First-principles data

- As2CuZr6, thin film exposing the (10-10) face, thickness: approx. 13 Å, indexing: ordered cell, substitution: Ti for outermost Zr: DFT-PBEsol density of states within about 0.2 eV of the Fermi level 1.037 states/eV per atom, spin polarisation near the Fermi level 16.51 %, largest spin moment on one atom 0.612 μB
- Fe4Pt4Ni (I4/mmm), (100) surface, 8.1 Å film: DFT-r2SCAN density of states within about 0.2 eV of the Fermi level 0.773 states/eV per atom, spin polarisation near the Fermi level -61.21 %, largest spin moment on one atom 3.156 μB
- Cu2P2U (P-3m1, trigonal): DFT (LDA) density of states within about 0.2 eV of the Fermi level 1.040 states/eV per atom, spin polarisation near the Fermi level 97.53 %, largest spin moment on one atom 1.696 μB; vs lab value: ordered moment = 2 μB (for U)
- Ga4Mg5Zn (P4/mmm, tetragonal): HISS density of states within about 0.2 eV of the Fermi level 0.282 states/eV per atom
- TiNbMoCo (Imm2), (100) surface, 11.1 Å film: DFT-HSE06 density of states within about 0.2 eV of the Fermi level 0.683 states/eV per atom
- Fe3Ni4(001) surface (Immm, orthorhombic), 8.7 Å thick layer: DFT-r2SCAN density of states within about 0.2 eV of the Fermi level 0.821 states/eV per atom, spin polarisation near the Fermi level -67.67 %, largest spin moment on one atom 3.026 μB
- AsMnS4 (C2/m, monoclinic): HSEsol density of states within about 0.2 eV of the Fermi level 0.134 states/eV per atom, spin polarisation near the Fermi level -20.55 %, largest spin moment on one atom 3.151 μB
- AuInSc(10-10) surface (P-62m, hexagonal), 11.0 Å thick layer: DFT-r2SCAN (remark: doubtful) density of states within about 0.2 eV of the Fermi level 0.629 states/eV per atom
- CoFe, (110) film, about 8 Å thick: DFT-PBEsol density of states within about 0.2 eV of the Fermi level 0.700 states/eV per atom, spin polarisation near the Fermi level -56.50 %, largest spin moment on one atom 2.822 μB
- Al3Mn4Ta(110) surface (P4/mmm, tetragonal), 8.5 Å thick layer: DFT-PBEsol density of states within about 0.2 eV of the Fermi level 0.821 states/eV per atom, spin polarisation near the Fermi level -39.97 %, largest spin moment on one atom 2.643 μB
- RuTa (Cmmm, orthorhombic): DFT-PBEsol density of states within about 0.2 eV of the Fermi level 0.857 states/eV per atom, mean Fermi velocity 4.538 10⁵ m/s
- Ni2SnZr(10-10) surface (P63/mmc, hexagonal), 11.0 Å thick layer: DFT (LDA) density of states within about 0.2 eV of the Fermi level 0.803 states/eV per atom